Computed values

- cubic MnFeNi6 (Fm-3m): r²SCAN electronic density of states near the Fermi level (within about 0.2 eV) 0.451 states/eV per atom, spin polarisation near the Fermi level -37.84 %, largest single-site spin moment (m_max) 3.466 μB
- ferroelectric orthorhombic ZrO2, +1% equibiaxial strain in (100): PBE a 5.289 Å, b 5.153 Å, lattice parameter c 5.181 Å, ρ 5.797 g cm⁻³, ⟨d_NN⟩ 2.088 Å, shortest O nearest-neighbour distance 2.058 Å [observed: ZrO2 (Pca21): a = 5.26, b = 5.068, c = 5.077 Å (diffraction, on the paper's own axes); unstrained ZrO2 (monoclinic, P21/c): density = 5.65 g/cm³]
- fluorite-type LaH2 (Fm-3m): PBEsol (remark: without LO-TO splitting) maximum zone-center phonon frequency (no LO-TO splitting) 962 cm^-1
- rhombohedral Li2VNbS6 (R-3): SevenNet-l3i5 (machine-learned potential) B_0 57 GPa
- monoclinic Ti6CN5 (C2/m), -1.5% equibiaxial strain in (001): PBE longest N–X distance (X = first-shell neighbor) 2.162 Å, out-of-plane strain normal to (001) 0.865 %
- AlN (P-6m2): rev-vdW-DF2 Hill shear modulus 49.91 GPa, VRH-averaged elastic modulus E 129.1 GPa, C11 405.6 GPa, C12 276.9 GPa, C13 32.25 GPa [observed: AlN (P63mc): shear modulus = 131 GPa (ceramic, average over several tests, plate impact tests), Young's modulus = 330 GPa (substrate ceramic)]
- hexagonal ZrN (P63/mmc), initial symmetry P-3m1: PBE (remark: doubtful) mean Fermi speed 4.671 10⁵ m/s
- rhombohedral BaSc2TiO6 (R32): rigid-ion Morse (force field) (remark: without LO-TO splitting) maximum zone-center phonon frequency (no LO-TO splitting) 862 cm^-1
- cubic Rh (Fm-3m): r²SCAN ρ 12.41 g cm⁻³, ⟨d_NN⟩ 2.690 Å, a 3.804 Å, ⟨d⟩ from the Rh site to its 12 NNs 2.690 Å [observed: density = 12.3 g/cm³ (293 K), a = 3.8 Å (fcc, 298 K)]
- BN, 2D form, +1% equibiaxial in-plane strain: non-SCC DFTB+LJ (tight binding) lowest zone-center optical phonon frequency (negative if imaginary) 709.9 cm^-1
- monoclinic CoCuGeSi (Pm), +1.6% strain applied along the [010] axis: PBEsol a 5.229 Å, b 3.440 Å, lattice parameter c 5.768 Å, ρ 7.143 g cm⁻³, ⟨d_NN⟩ 2.311 Å, shortest Ge nearest-neighbour distance 2.313 Å
- hexagonal ordered InSe0.5S0.5 (P63mc), under 2 GPa: PET-OMat-S+D3(BJ) (machine-learned potential) volume per atom 26.4 A^3/atom
- layered perovskite K2MnF4: PBE+U volume per atom 17.0 A^3/atom
- monoclinic ordered Ge0.5Si0.5O2 (C2), -3.6% equibiaxial strain in (001): MACE-MPA-0 (machine-learned potential) ΔE vs. the undeformed cell 9.251 meV atom⁻¹, direction-averaged in-plane stress σ_ip (positive for tension) -2.645 GPa
- rhombohedral Al4C3 (R-3m), +1.5% equibiaxial strain in (0001): CHGNet 0.3.0 (machine-learned potential) (remark: without LO-TO splitting) maximum zone-center phonon frequency (no LO-TO splitting) 733 cm^-1 [observed: Al4C3 (R-3m): highest zone-centre phonon = 864 cm⁻¹ (the highest of six Raman-active modes, at room temperature, by Raman spectroscopy, on a powder)]
- hexagonal HfSe2 (P63/mmc): PBE+D3(BJ) B_0 40 GPa
- K2Ca2AsBi (P4mm): PBEsol C33 33.39 GPa, C44 6.44 GPa, VRH Poisson's ratio 0.285, polycrystalline P-wave velocity 3.158 km s⁻¹, shear sound speed (polycrystalline) 1.731 km s⁻¹, Debye temperature (elastic) 173.9 K
- Li2NbOsO6 (R3): PBEsol net spin moment 0.21 Bohr magnetons per atom
- CdMnTe2 (Cm), +3% uniaxial strain along [100], other dimensions held: PBEsol (remark: doubtful) directionally averaged hole effective mass (harmonic mean) 0.364 m_e, ΔE vs. the undeformed cell 4.951 meV atom⁻¹
- tetragonal ordered Ta0.8Nb0.2C (I4/mmm): TPSS (remark: doubtful: it includes the strain energy of another functional's geometry) ΔE_f -0.69 eV per atom
- Fe3InO6 (R3): PBEsol theoretical E_g 0.49 eV
- monoclinic SiSeI2 (C2/m): r²SCAN electronic density of states near the Fermi level (within about 0.2 eV) 0.400 states/eV per atom
- hexagonal InGaAsI (P-6m2): rev-vdW-DF2 volume per atom 34.9 A^3/atom
- cubic Na3W4O12 (Im-3m): PET-OMAD-S (machine-learned potential) volume per atom 12.1 A^3/atom